With PET-OMat-S (machine-learned potential), we obtain for MoAl5 (P6322) an average volume per atom of 15.4 Å³ per atom. Experimentally, it has a volume of 15.43 Å³/atom (diffraction).

Calculations on Sb2Se2Te (R-3m) (+1% biaxial strain in the (0001) plane) with PBE+D3(BJ) yield an average volume per atom of 28.1 Å³ per atom. In experiments on unstrained Sb2Se2Te (R3m), the volume is 28.79 Å³/atom (diffraction).

With PBEsol, we obtain for Zn2SSe (R3m) an average volume per atom of 20.8 Å³ per atom.

With PBEsol, we obtain for NiAs-type MoN (#194) (under uniaxial strain of +1% in the [11-20] direction) an average volume per atom of 9.8 Å³ per atom. In experiments on unstrained MoN (P63mc), the volume is 10.01 Å³/atom (diffraction).

Calculations on marcasite FeS2 (Pnnm) with MACE-MPA-0 (machine-learned potential) yield an average volume per atom of 13.3 Å³ per atom. In experiments on it, the volume is 13.61 Å³/atom (diffraction).

With PBEsol, we obtain for La4HfZr2O12 (#148) an average volume per atom of 13.4 Å³ per atom.

With PBEsol, we obtain for V2SeS (#59) (biaxially strained by -0.8% in the (010) plane) an average volume per atom of 13.9 Å³ per atom.

Calculations on LuYNi2In (#38) (biaxially strained by +3% in the (100) plane) with MACE-MPA-0 (machine-learned potential) yield an average volume per atom of 20.7 Å³ per atom.